First-principles data

| Crystal | Symmetry | System | Theory | Remark | Result | lab value |
|---|---|---|---|---|---|---|
| tetragonal Mg2SnSiN4 | I-4 | ε_[001] = +0.8%, uniaxial | DFT-PBE | - | wavenumber of the lowest-lying optical phonon at the Brillouin zone centre (negative if imaginary) 222.7 cm⁻¹; average electronic part of the relative permittivity 5.303; long-wavelength refractive index n_∞ averaged over polarisation directions 2.303; birefringence Δn (n_e − n_o) 0.094 | - |
| bcc Fe | Im-3m | -1% biaxial strain in the (001) plane | DFT-r2SCAN | - | magnetic moment 2.61 μ_B/atom | unstrained Fe (Im-3m): saturation moment per atom 2.22 μB (magnetization) |
| Y4MgZnS8 | F-43m | -0.75% uniaxial strain along [111] | DFT (LDA) | - | calculated direct gap E_g,dir 0.936 eV | - |
| WMoSe4 | - | free-standing 2D crystal | DFT-PBEsol | - | IP 5.04 eV | - |
| rhombohedral Ru4Co | R-3m | under biaxial strain of -1.2% in the (0001) plane | DFT-PBE | - | magnetic moment 0.28 μ_B/atom | - |
| R8 Si | R-3 | +1% biaxial strain in the (0001) plane | SCC-DFTB (tight binding) | - | average volume per atom 18.4 Å³ per atom | unstrained Si (Fd-3m): volume 20.02 Å³/atom (diffraction) |
| orthorhombic TaNbAsP | Imm2 | - | DFT-PBE | doubtful | ⟨v_F⟩ 3.232 10⁵ m/s | - |
| orthorhombic Cd2SnMgO4 | Pmm2 | - | DFT-PBE | - | directionally averaged hole effective mass (harmonic mean) 2.676 m_e | - |
| monoclinic YGaN2 | Cm | - | MACE-MPA-0 (machine-learned potential) | - | E_form -0.92 eV/atom | - |
| bct Sn | I4/mmm | - | DFT-r2SCAN | - | average volume per atom 27.3 Å³ per atom | volume 29.51 Å³/atom (diffraction) |
| cubic Sr2ZrPbO6 | Fm-3m | in the unit cell of Ba2ZrPbO6 | DFT-PBEsol | doubtful | directionally averaged hole effective mass (harmonic mean) 1.300 m_e | - |
| LiNbO3 | R3m | - | DFT-PBEsol | - | average volume per atom 12.3 Å³ per atom | LiNbO3 (R3c): volume 10.55 Å³/atom (diffraction) |
| Nb2W3 | I4/mmm | - | PET-MAD-S 1.6 (machine-learned potential) | without LO-TO splitting | highest Γ-point phonon frequency 218 cm⁻¹ | - |
| CrMoO6 | - | free-standing 2D crystal | HSEsol | doubtful: the run may have ended in a false, metastable or unconverged electronic or spin state | EA 7.67 eV | - |
| orthorhombic Sr4FeWO8 | Cmmm | - | DFT-r2SCAN | - | maximum site-projected spin moment 3.730 μ_B | - |
| Zn2SSe | P-4m2 | - | DFT-PBE | - | average volume per atom 21.8 Å³ per atom | - |